First-principles data

* CdSnO3 (C2/m), +2.4% uniaxial strain along [010]: TPSS CBM effective mass 0.19 mₑ
* GeCO4 (P21, No. 4): RPBE+D3 computed energy band gap 3.7 eV
* CsYO2 (P63/mmc, No. 194), 3 GPa: DFT (PBEsol) (V − V0)/V0 -3.143 %
* Ga3AlO6 (Cm, No. 8), uniaxial [100] strain of +1.2%: HSE06@PBE computed direct band gap 4.479 eV [experimental value: Al0.5Ga1.5O3 (alloy, monoclinic beta, C2/m): band gap = 5.15 eV (film, XPS energy loss onset)]